1. C16H12O2S2 (P21/c): r2SCAN+rVV10 V_zz(O) 17.4 ×10²¹ V/m², O quadrupolar asymmetry parameter η_Q 0.72, magnitude of e²qQ/h at the O site 10.8 MHz, highest ν_NQR(O) 2.99 MHz, V_zz(S) 18.5 ×10²¹ V/m², S quadrupolar asymmetry parameter η_Q 0.97
2. RbRhIrSb2 (I-4m2): r2SCAN+rVV10 avg. Bader vol. (Rb) 26.9 Å^3, avg. Bader vol. (Rh) 19.8 Å^3, avg. Bader vol. (Ir) 23.4 Å^3, avg. Bader vol. (Sb) 29.5 Å^3
3. ThAc4P5 (I4/m, No. 87): r2SCAN+rVV10 ω_p 2.77 eV, v_F,rms 6.16 ×10⁵ m/s, product of electrical resistivity ρ and carrier mean free path λ 40.1 ×10⁻¹⁶ Ω m², smallest principal plasma frequency 2.68 eV, maximum plasma frequency 2.93 eV, resistivity scaling figure of merit ρλ for the best axis 36.2 ×10⁻¹⁶ Ω m²
4. SrZn11Ga (C2/m): DFT (r2SCAN) Zn–Zn nearest-neighbor distance 2.54 Å, shortest Zn–Ga distance 2.61 Å, shortest Sr–Zn distance 3.20 Å
5. Pu(TeO3)2 (P21/c): r2SCAN+U volume per atom 15.3 Å^3/atom [measured: volume = 14.92 Å³/atom (diffraction)]
6. AgTe2F11 (Ima2, No. 46): DFT (r2SCAN) occupation n_4d per Ag atom 9.9, normalized first moment of the occupied Ag 4d projected density of states about the VBM -1.07 eV, occupation n_5s per Te atom 1.1, normalized first moment of the occupied Te 5s projected density of states about the VBM -10.01 eV, occupation n_5p per Te atom 1.2, normalized first moment of the occupied Te 5p projected density of states about the VBM -6.92 eV
7. ScMgAu4Al2 (R-3m): DFT (r2SCAN) (remark: metallic, and in good metals electrons carry most of the heat) B/G 4.32, longitudinal sound velocity 3.76 km/s, shear wave velocity 1.58 km/s, Debye sound velocity v_D 1.79 km/s, Debye temperature 207 K, glass limit of κ_lat 0.58 W/(m·K)
8. FeTa2S4 (P-3m1): r2SCAN+rVV10 Bader partial charge averaged over Fe sites 0.96 e, Bader partial charge averaged over Ta sites 1.65 e, Bader partial charge averaged over S sites -1.07 e
9. NiLuGe3 (Cmmm, No. 65): DFT (r2SCAN) absorption cross section per unit volume of a small sphere in water from 400 to 700 nm 13 μm²/μm³, absorption cross section per unit volume of a small sphere in water from 700 to 1350 nm 4.1 μm²/μm³
10. Ir2RhNb (P4/mmm, No. 123): DFT (r2SCAN) calculated bandgap energy 0.00 eV
11. V4Ni4SrBaO16 (I-4c2, No. 120): r2SCAN+U DOS effective mass m_d* of the conduction band 10 m_0, N_C (300 K) 7.9e+20 cm^-3, CB1–CB2 separation within the CBM spin channel 0.00 eV, hole effective mass 15 m_0, valence band DOS mass 11 m_0, effective density of states for holes at T = 300 K 9.7e+20 cm^-3
12. Mo2Sr3N6 (Imm2, No. 44): r2SCAN shifted to the HSE06 gap refractive index extrapolated to infinite wavelength 2.60, ε_inf 6.74, RI at 589 nm 2.86, birefringence Δn at long wavelengths 0.196, birefringence at 589 nm 0.347, E_onset (direct absorption, α = 1/μm) 2.38 eV